DFT results

## Cd₃S₂Se [P3m1, trigonal], -3% biaxial strain in the (10-10) plane
PBE+D3(BJ) results
theoretical min. direct gap: 0.974 eV

## GaAl₂P₃ (gallium aluminum phosphide) [P3m1, trigonal]
GW (G₀W₀@LDA) results
theoretical min. direct gap: 2.962 eV

## HgF2 [Fm-3m]
PBE+U results
theoretical min. direct gap: 0.924 eV

## HgMg₂SeTe₂ [P3m1, trigonal], -1.2% biaxial strain in the (0001) plane
PBE+D3(BJ) results
theoretical min. direct gap: 0.594 eV

## zinc-blende ZnO, +3% biaxial strain in the (111) plane, other dimensions held
HSE06 results
theoretical min. direct gap: 2.041 eV
experimental value: unstrained ZnO (zinc blende, F-43m): band gap = 3.27 eV

## SnSiO3, sheet
WC results
theoretical min. direct gap: 4.008 eV

## ordered GaSe₀.₂₅S₀.₇₅ [P3m1, trigonal], +1.5% biaxial strain in the (0001) plane
GW (G₀W₀@PBE) results
theoretical min. direct gap: 2.045 eV

## ZnAl2P2I2 [C2], +1% biaxial strain in the (001) plane
HSE06@PBE results
theoretical min. direct gap: 2.233 eV

## In₂Ga₄ScAlSe₁₂ [P1, triclinic], +1.5% biaxial strain in the (010) plane, other dimensions held
PBEsol results
theoretical min. direct gap: 0.735 eV

## Ga₃Al₃AsP₅ [P1, triclinic], at 2 GPa
GW (G₀W₀@PBE) results
theoretical min. direct gap: 2.178 eV

## MgGe₂HfO₅ [P3m1, trigonal]
r²SCAN+rVV10 results
theoretical min. direct gap: 1.478 eV

## W3MoSe8 [Pmm2], +0.75% biaxial strain in the (010) plane
HSEsol results
theoretical min. direct gap: 1.645 eV

## silver antimony disulfide [R3m, rhombohedral]
HSE06 results
theoretical min. direct gap: 1.887 eV
experimental value: AgSbS2 (miargyrite, monoclinic, Cc): band gap = 1.72 eV (powder, diffuse reflectance spectroscopy)

## Al2SeS, sheet, +6% biaxial strain in its plane
PBEsol results
theoretical min. direct gap: 1.750 eV

## Mo2SeTe3, sheet, +1% uniaxial strain along a shortest lattice vector, other dimensions held
HSE06 results
theoretical min. direct gap: 1.597 eV

## Li16Nb2N8O [R-3]
TPSS results
theoretical min. direct gap: 3.526 eV

## Ga2PAs [Cm], -1.5% uniaxial strain along [100]
HSE06@PBE results
theoretical min. direct gap: 1.572 eV
experimental value: GaP0.5As0.5 (alloy, F-43m): smallest direct gap = 2.04 eV (polycrystal, 1e+17 carriers per cm³, 300 K, electroreflectance)

## ordered In₀.₅GaAl₀.₅O₃ [Cm, monoclinic], at 12 GPa
PW91 results
theoretical min. direct gap: 2.569 eV

## KMoS₂ (potassium molybdenum sulfide) [P-1, triclinic], +2% uniaxial strain along [100]
HSE03 results
theoretical min. direct gap: 1.221 eV

## zinc indium selenide [I-4, tetragonal]
r²SCAN+D3(BJ) results
theoretical min. direct gap: 1.381 eV
experimental value: smallest direct gap = 1.82 eV (thiogallate, 300 K, optical)

## orthorhombic zinc silicon nitride, +1.5% uniaxial strain along [100], other dimensions held
HSE06@PBE results
theoretical min. direct gap: 5.126 eV

## willemite-II trisilicon tetranitride, at 3 GPa
PBE0@PBE results
theoretical min. direct gap: 6.479 eV
experimental value: Si3N4 (cubic spinel, Fd-3m) at ambient pressure: band gap = 4.8 eV (powder, soft X-ray absorption and emission spectroscopy)

## GeSi7 [P-43m]
HSE06 results
theoretical min. direct gap: 1.132 eV

## demicheleite-(Cl) (BiSCl) [Pnma]
HSE06@PBE results
theoretical min. direct gap: 2.518 eV
experimental value: band gap = 1.89 eV (experimental value quoted from Springer Materials)

## wurtzite magnesia [P6₃mc, hexagonal], on the lattice of ZnO
PBE results
theoretical min. direct gap: 3.502 eV
experimental value: unstrained MgO (Fm-3m): band gap = 7.7 eV (direct, optical)

## ordered Hf₀.₇₅Zr₀.₂₅O₂ [Amm2, orthorhombic], -1.6% uniaxial strain along [100]
HSE06@PBE results
theoretical min. direct gap: 6.444 eV

## barium tin oxide [I4/m, tetragonal]
LDA+U results
theoretical min. direct gap: 1.540 eV
experimental value: BaSnO3 (cubic perovskite, Pm-3m): smallest direct gap = 3.1 eV (single crystal, optical transmission)

## wurtzite GaN [P63mc], +1% biaxial strain in the (0001) plane
GW (G₀W₀@PBEsol) results
theoretical min. direct gap: 2.999 eV
experimental value: unstrained GaN (2H, P63mc): band gap = 3.4 eV

## rutile stannic oxide
HSE06@PBE results
theoretical min. direct gap: 2.725 eV
experimental value: band gap = 3.59 eV

## In2AlAsSb2 [P3m1], at 2 GPa
r²SCAN+D3(BJ) results
remark: doubtful: the gap is so narrow that the bands may be crossed or inverted
theoretical min. direct gap: 0.036 eV

## magnesium aluminum oxide [Imma, orthorhombic], +2.4% biaxial strain in the (010) plane, other dimensions held
PBE0@PBE results
theoretical min. direct gap: 6.624 eV

## phosphorus(III) chloride [R-3, rhombohedral], at 1 GPa
optB88-vdW results
theoretical min. direct gap: 3.730 eV